Q: What does PBEsol give for the (100) surface plane of PbSnSe2 (P4/nmm) (6.5 Å film) (remark: doubtful: it includes the strain energy of another functional's geometry)?
A: The E_surf is 0.54 J/m2.

Q: What does GFN1-xTB (tight binding) give for the point defect O_C in Si3C (P-4m2) (1 in 8)?
A: The N(E) within ~0.4 eV of EF is 0.078 states/eV per atom.

As measured, undoped InSe (P63/mmc) has a band gap of 1.27 eV (300 K, optical absorption).
Q: What does PBE0 give for the point defect Zn_In in β-InSe (1 in 16)?
A: The calculated max. energy gap near EF is 0.844 eV and the calculated ε(lowest unoccupied) − ε(highest occupied) is 0.000 eV.

Q: What does LDA give for Pb substituting for Ta in TaVC2 (R-3m) (1 in 7) (remark: doubtful: it includes the strain energy of another functional's geometry)?
A: The substitution energy is 8.99 eV.

Q: What does PBE give for body-centered cubic Au?
A: The N(E) within ~0.2 eV of EF is 0.292 states/eV per atom and the average vF is 13.77 10⁵ m/s.

Q: What does PBEsol give for the point defect Sn_Nb in ordered Ta0.5Nb0.5P2 (Cm) (1 in 6)?
A: The substitution energy is 4.24 eV.

In the lab, LiNbO3 (R3c) shows a C44 of 59.63 GPa (single crystal, constant electric field, Brillouin scattering), a Poisson's ratio of 0.25, a longitudinal speed of sound of 6.57 km/s (acoustic velocity for backward Brillouin scattering), a transverse speed of sound of 3.777 km/s (trigonal, single crystal, 293 K, Hill average of single-crystal constants, adiabatic, resonance) and a Debye temperature of 571 K (from elastic constants, niobium-rich crystal).
Q: What does PBE give for ferroelectric LiNbO3?
A: The C44 is 47.40 GPa, the Hill-averaged Poisson ratio is 0.271, the longitudinal sound speed in the polycrystalline material is 6.310 km/s, the aggregate shear-wave velocity VS is 3.535 km/s and the θD from elastic constants is 528.8 K.

Task: estimate the PBE0@PBE result for the (100) surface plane of ordered Sr0.5Ca0.5H2 (Pmn2_1) (9.3 Å film).
Answer: conduction band minimum below the vacuum level 0.56 eV